We ran r²SCAN, without spin-orbit coupling, over all directions on pyrochlore Y2Hf2O7 (Fd-3m) and found that its CBM effective mass is 0.72 m_e.

We ran r2SCAN on FePt2 intermetallic (I41/amd) and found that its energy width of the hyperbolic regime is 0.00 eV, its C* value in CIELAB colour space is 1, its perceptual lightness L* is 85, its color coordinate a* is 0.00, its yellowness (b*) is 1 and its lowest plasma energy E_p over electric-field directions is 3.60 eV.

We ran r2SCAN on clinopyroxene ZnSiO3 (C2/c) and found that its cell volume per atom is 11.1 Å³/atom. Measurements on ZnSiO3 (C2/c) find a volume of 11.05 Å³/atom (diffraction).

We ran DD-r²SCANH with spin-orbit coupling on Ag2InAlTe4 (silver indium aluminum telluride) (I-4) and found that its computed band gap is 1.45 eV.

We ran r2SCAN on Hf2Au intermetallic (I4/mmm) and found that its volumetric mass density is 15.11 g/cm³, its energy above the convex hull of competing phases is -67 meV atom⁻¹, its energy of cohesion is 5.84 eV/atom and its density of states at the Fermi level is 0.28 per eV per atom.

We ran r²SCANh on Mo2O3 (R-3c) and found that its magnetization M is 0.00 μ_B/atom.

We ran r2SCAN on the pyrochlore Lu2Sn2O7 (110) surface and found that its surface energy is 2.02 J m-2.

When CuCd2GaTe4 (copper cadmium gallium telluride) (I-4) (carriers: holes, per-atom: 0.1) is calculated with r2SCAN, the r2SCAN T_c for p-type doping of 0.1 holes per atom is 0.0 K, the r2SCAN-based critical temperature for superconductivity in anisotropic theory under p-type doping of 0.1 holes per atom is 0.0 K, the r2SCAN λ_ep at a hole doping of 0.1 h⁺/atom is 0.24 and the r2SCAN logarithmically averaged phonon energy ħω_log at a doping of 0.1 holes per atom is 7.2 meV.